| formula | space group | system | theory | remark | V/N [A^3/atom] | experiment |
|---|---|---|---|---|---|---|
| Co3PdTe8 | C2/m | -1.6% uniaxial strain along [010] | r2SCAN | - | 23.7 | - |
| Mg2Mo4NiRh5 | I4/mmm | +1% biaxial strain in the (001) plane | PET-OMat-S (machine-learned potential) | - | 14.8 | - |
| LaPtGe2 | Cmcm | +2.4% uniaxial strain along [010] | SevenNet-l3i5 (machine-learned potential) | - | 21.7 | - |
| W2Ru7Co3 | Pm | - | PBEsol | - | 12.9 | - |
| ordered FeW0.5Mo0.5S4 | Imm2 | - | rev-vdW-DF2 | - | 17.1 | - |
| zinc tin diarsenide (ZnSnAs2) | Amm2 | - | PBEsol | - | 25.1 | ZnSnAs2 (I-42d): volume 25.04 Å³/atom (diffraction) |
| alpha-Mg2V2O7 | P21/c | -2% uniaxial strain along [010] | r2SCANh | - | 11.5 | unstrained Mg2V2O7 (P21/c): volume 11.74 Å³/atom (diffraction) |
| Hg7Se6Te | R3m | under 0.5 GPa | r2SCAN | - | 30.2 | - |
| Li6Si | R-3m | - | HSE06 | - | 16.5 | - |
| Al2TeSe | P-6m2 | - | rev-vdW-DF2 | - | 28.1 | - |
| C8H6N2O2S4 | P-1 | under 3 GPa | PET-OMAD-S+D3(BJ) (machine-learned potential) | - | 9.9 | C8H6N2O2S4 (P-1) at ambient pressure: volume 12.81 Å³/atom (298 K, diffraction) |
| Zn2AlNO2 | Cmc21 | - | PBEsol | - | 11.3 | - |
| Co3Ni2 | P4/mmm | biaxially strained by +1.5% in the (110) plane | PET-OMat-S (machine-learned potential) | - | 10.9 | - |
| LaPtSbO6 | P-31m | - | r2SCAN | - | 14.1 | - |
| BeSnGe2P4 | I-4 | - | TM | doubtful: it relaxed to a cell whose proportions differ from the given one's by over 8% | 19.6 | - |
| Ta6FeAlGa | P-6 | uniaxial strain ε = +0.5% along [0001] | PBEsol | - | 16.4 | - |
| Sr2Cu2TiSe5 | C2/m | - | PBEsol | - | 22.0 | - |
| Zn5In2S8 | I-4m2 | - | PBEsol | - | 21.1 | - |
| Mg4Pt2Ag | R-3m | -0.8% biaxial strain in the (0001) plane | PBEsol | - | 17.7 | - |
| D03 triiron silicide | - | - | rVV10 | - | 11.1 | volume 11.24 Å³/atom (diffraction) |
| ordered In1.5Al0.5NSb | Cm | - | r2SCAN | - | 22.4 | - |
| Y2Ni4AlGe3 | P-4m2 | uniaxial strain ε = +3% along [100] | r2SCAN | - | 15.9 | - |
| Mg3TaS4 | Cmmm | - | MACE-MPA-0 (machine-learned potential) | - | 17.2 | - |
| manganese monogermanide (MnGe) | Pm-3m | - | r2SCAN | - | 16.3 | - |
| WAl8 | I4/mmm | - | PET-OMat-S (machine-learned potential) | - | 16.0 | - |
| Fr2ZrH6 | P-3m1 | - | HSE06 | - | 21.6 | - |
| barium metastannate (BaSnO3) | R-3 | under 10 GPa | PBEsol | - | 14.7 | BaSnO3 (Pm-3m) at ambient pressure: volume 13.87 Å³/atom (diffraction) |
| C8H2F4O4 | C2/m | - | SevenNet-0+D3(BJ) (machine-learned potential) | doubtful: it relaxed to a cell whose proportions differ from the given one's by over 8% | 13.5 | - |
| ZrVCu2Sn4 | P4mm | - | HSE06 | - | 18.8 | - |
| TaAl2 | P6422 | - | PET-MAD-S 1.6 (machine-learned potential) | - | 16.4 | - |
| Na2TlInI4 | Imma | - | r2SCAN | - | 38.5 | - |
| CuIn6Sb2 | P-62c | - | PET-OMAD-S (machine-learned potential) | - | 25.3 | - |